| Formula | Symmetry | System | Theory | Remark | Result | measured |
|---|---|---|---|---|---|---|
| PrTeCl | P4/nmm, no. 129 | Se dopant on a Cl site (SeCl), 12.5% Se doping | HSE06 hybrid DFT | - | computed largest spacing between adjacent energy levels near the Fermi level 0.906 eV; computed energy of the lowest unoccupied state relative to the highest occupied state 0.000 eV | - |
| Ga3Al2N2P3 | I-4m2, no. 119 | neutral Ga self-interstitial (Ga_i), supercell of 50 atoms | r2SCAN meta-GGA | - | computed largest spacing between adjacent energy levels near the Fermi level 0.361 eV; computed energy of the lowest unoccupied state relative to the highest occupied state 0.000 eV | - |
| Ag3Ga2AlSe6 | I-4, no. 82 | Ge dopant on a Ga site (GeGa) (site 2 of 3), 1 in every 4 substituted | HSE06 hybrid DFT | doubtful: a missing or small moment may come from starting with too little spin, or none | computed largest spacing between adjacent energy levels near the Fermi level 0.924 eV; computed energy of the lowest unoccupied state relative to the highest occupied state 0.000 eV; total spin moment ms of the cell 0.000 Bohr magnetons; maximum local spin moment 0.000 Bohr magnetons | - |
| SrRu2O6 | P-31m, no. 162 | Os dopant on a Ru site (OsRu), 1 in every 6 substituted | HSE06 hybrid DFT | - | computed largest spacing between adjacent energy levels near the Fermi level 1.736 eV; computed energy of the lowest unoccupied state relative to the highest occupied state 1.736 eV; total spin moment ms of the cell 0.000 Bohr magnetons; maximum local spin moment 1.743 Bohr magnetons | undoped SrRu2O6 (P-31m): band gap 0.4 eV (single crystal, 10 K, Ru L3 RIXS) |